How well do first-principles methods describe Ni(C2H8N2)(C2O4) (C2/m)?

Volume. Experiment gives 8.53 Å³/atom (293 K, diffraction). Calculations give 8.487 Å³/atom with rVV10 and 8.24 Å³/atom with r2SCAN+rVV10.